{"compound": "NaPb3", "space_group": "Pm-3m", "method": "PET-OMAD-S (machine-learned potential)", "volume [Å3/atom]": 29, "observed": "volume = 28.93 Å³/atom (diffraction)"}
{"compound": "CsKPdBr4", "space_group": "Pmmm", "system": "+2.25% shear strain between [100] and [010]", "method": "DFT-PBE", "ΔE vs. the undeformed cell [meV per atom]": 0.216, "σ_shear [GPa]": 0.076}
{"compound": "HfVO4", "space_group": "No. 65", "system": "+1.6% uniaxial strain along [100]", "method": "DFT-PBE", "near-Fermi-level density of states (DOS, window half-width ≈ 0.2 eV) [states/eV per atom]": 0.571, "spin polarization near the Fermi level [%]": 100, "highest spin magnetic moment among all atomic sites [Bohr magnetons]": 1.052, "ΔE vs. the undeformed cell [meV per atom]": 3.216, "uniaxial stress (tension positive) [GPa]": 4.761}
{"compound": "CdGa2Se4", "space_group": "Aem2", "method": "HSE06@PBE", "calculated VBM–CBM gap [eV]": 1.8, "observed": "CdGa2Se4 (defect chalcopyrite, I-4): band gap = 2.43 eV (298 K)"}
{"compound": "body-centered cubic Ta", "system": "+3% biaxial strain in the (110) plane", "method": "spline MEAM (force field)", "volume [Å3/atom]": 19, "observed": "unstrained Ta (Im-3m): volume = 18.01 Å³/atom (diffraction)"}
{"compound": "ordered SnCd0.5Zn0.5O2", "space_group": "No. 8", "method": "PET-OMat-S (machine-learned potential)", "volume [Å3/atom]": 19}
{"compound": "zinc blende SnC", "method": "DFT (LDA)", "volume [Å3/atom]": 16}
{"compound": "ZrTiTa2Si2", "space_group": "Amm2", "system": "at 6 GPa", "method": "PET-MAD-S 1.6 (machine-learned potential)", "volume [Å3/atom]": 16}
{"compound": "ordered MoS0.5Se1.5", "space_group": "No. 156", "system": "-0.75% biaxial strain in the (0001) plane", "method": "PBE+D3(BJ)", "remark": "without LO-TO splitting", "highest-frequency Γ mode without LO–TO splitting [1/cm]": 435}
{"compound": "Y3ReB7", "space_group": "No. 63", "system": "-0.8% biaxial strain in the (001) plane", "method": "PET-OMat-S (machine-learned potential)", "ΔE vs. the undeformed cell [meV per atom]": 1.785, "average in-plane normal stress (+ tensile, − compressive) [GPa]": -3.027}
{"compound": "B11 TiAg", "space_group": "P4/nmm", "method": "DFT (r2SCAN)", "lowest q = 0 optical phonon frequency ν_opt (minus sign if imaginary) [1/cm]": 138.3}
{"compound": "ordered MoS0.25Se1.75", "space_group": "No. 6", "system": "+1.2% uniaxial strain along [100]", "method": "HSE06@PBE", "calculated smallest valence-to-conduction band gap at the same k-point [eV]": 1.501}